DFT results

According to DD-r2SCANH, Al substituting for In in wurtzite InP (space group P63mc) (1 in 24) has a calculated widest DOS gap near the Fermi level EF of 1.748 eV and a calculated highest occupied to lowest unoccupied eigenvalue gap of 1.748 eV. Measurements on InP (P63mc) find a band gap of 1.42 eV (nanostructure, 300 K, photoluminescence).
According to DFT-LDA, Bi replacing S (site 2 of 6) in WNbS3Se (space group P3m1) (sublattice concentration 1/24) has a DOS within ~0.4 eV of EF of 0.458 states/eV per atom.
At the r2SCAN meta-GGA level, Sn2Pb2S2TeSe (space group C2/m) (remark: doubtful: the cell and its end members may not have kept one structure) shows a mixing energy relative to PbSnSSe and PbSnSTe in the R-3m structure of 7.248 meV atom⁻¹.
According to DFT-LDA, neutral Ga on the Mg site (12-fold site) in Ga2CuMg6 (space group P-62m) (calculated in a cell of 27 atoms) has a DOS within ~0.4 eV of EF of 0.378 states/eV per atom.
According to HSE06 hybrid DFT, a (010) slab of Ni2Co2Ru3 (space group Cm) (6.4 Å slab) has a calculated bandgap of 0.00 eV.
According to r2SCAN+D3(BJ), a neutral Y interstitial in YHBrI (space group R3m) (28-atom cell) (remark: doubtful) has a highest spin moment of any atom of 0.756 Bohr magnetons.
According to r2SCAN meta-GGA, Ga2AuSe4 (space group P-42m) has a DOS within ~0.4 eV of EF of 0.441 states/eV per atom.
At the r2SCAN meta-GGA level, Al3GaInP5 (space group Imm2) shows a calculated smallest direct gap of 1.877 eV.
At the r2SCAN meta-GGA level, a (100) slab of RuBaP (space group P4/nmm) (4.0 Å slab) shows a surface energy σ of 1.05 J/m².
According to DFT (PBEsol), ZnAgPdCa (space group R3m) has an E_form of -0.39 eV/atom.
According to r2SCAN+rVV10, a (110) slab of NiFr2Cl6 (space group Fm-3m) (7.3 Å slab) has a surface energy σ of 0.21 J/m².
At the DFT (PBEsol) level, Cd replacing Au (site 2 of 5) in Au9Ti (space group C2/m) (sublattice concentration 1/27) shows a DOS within ~0.4 eV of EF of 0.436 states/eV per atom.
According to r2SCAN meta-GGA, Bi replacing Te (site 1 of 2) in Zn3SSeTe (space group Pm) (sublattice concentration 1/4) (remark: doubtful) has a substitution energy of 2.10 eV.
At the r2SCAN meta-GGA level, Pd3Ta (space group P6_3/mmc) shows a DOS within ~0.2 eV of EF of 0.461 states/eV per atom.
According to rMS-RPBEl, a (101) slab of InAu4Sc5 (space group P4/mmm) (13.2 Å slab) (remark: doubtful: it includes the strain energy of another functional's geometry) has a surface energy σ of 1.43 J/m².
At the rMS-RPBEl level, AlFe3 (space group P4/mmm) shows a DOS within ~0.4 eV of EF of 0.680 states/eV per atom, a spin polarisation near the Fermi level of -26.60 % and a highest spin moment of any atom of 2.481 Bohr magnetons. Measurements on AlFe3 (phase not stated) find an ordered moment of 1.5 μB (for Fe, Fe A site, ordered alloy).
According to EAM (force field), Ni2PtCo3 (space group C2/m) has a bulk elastic modulus of 184 GPa.
According to DFT (PBEsol), Y5Sc4Rh4 (space group I4/m) has a V/N of 22.0 A^3/atom.
At the optB86b-vdW level, Ge replacing Pt in sudovikovite (PtSe2) (sublattice concentration 1/9) shows a DOS within ~0.4 eV of EF of 0.196 states/eV per atom.
According to DFT (PBEsol), the (010) surface of CeY3S6 (space group P21/m) (7.8 Å film) (remark: doubtful: differences from other cells or methods may come from unequal k-meshes, smearings or other settings) has a spin polarisation near the Fermi level of 95.74 %.
At the DFT (PBEsol) level, Ba2Ag2Sn (space group C2/c) shows a V/N of 29.4 A^3/atom.
At the DFT (PBEsol) level, a neutral Ru interstitial in K4RuN6O12 (space group R-3) (46-atom cell, from the pure elements) shows a formation energy E_f of 2.08 eV.
According to r2SCAN+rVV10, Ba replacing Cs in AgCs2F5 (space group P4/mmm) (25% Ba doping) (remark: doubtful: the cells may be in different spin or electronic states, so their differences needn't come from the stated change) has a net spin magnetisation per cell of 3 Bohr magnetons and a highest spin moment of any atom of 0.792 Bohr magnetons.
According to r2SCAN meta-GGA, Sn2In6Ag2Au3Cu3 (space group Fmm2) has an E_form of -0.04 eV/atom.
At the HISS level, the (110) surface of TiS (space group I41md) (11.3 Å film) (remark: doubtful: it includes the strain energy of another functional's geometry) shows a surface energy σ of 1.52 J/m².
At the optPBE-vdW level, In substituting for Pd in TaPd (space group P4/nmm) (1 in 16) shows a DOS within ~0.4 eV of EF of 0.754 states/eV per atom.
At the vdW-DF-cx level, W2BaO6 (space group C2/m) shows a calculated highest occupied to lowest unoccupied eigenvalue gap of 1.313 eV.
According to DFT-LDA, a (100) slab of Y5SiSe4 (space group I4/m) (13.6 Å slab) (remark: doubtful: it includes the strain energy of another functional's geometry) has a surface energy σ of 1.19 J/m².
At the BLYP level, the (11-20) surface of Y3Sb2Te (space group P-3m1) (8.6 Å film) (remark: doubtful: it includes the strain energy of another functional's geometry) shows a surface energy σ of 0.76 J/m².
At the rev-vdW-DF2 level, Ba replacing Sr in Pd3Sr2 (space group C2/c) (sublattice concentration 1/12) (remark: doubtful: it includes the strain energy of another functional's geometry) shows a substitution energy of 0.18 eV.
According to HSE06 hybrid DFT, the (001) surface of CsAlSe2 (space group C2/c) (16.6 Å film) has an ionization potential of 5.72 eV.
According to r2SCAN+D3(BJ)-ATM+SOC, YCaSeS (space group R3m) has a DOS within ~0.4 eV of EF of 0.346 states/eV per atom.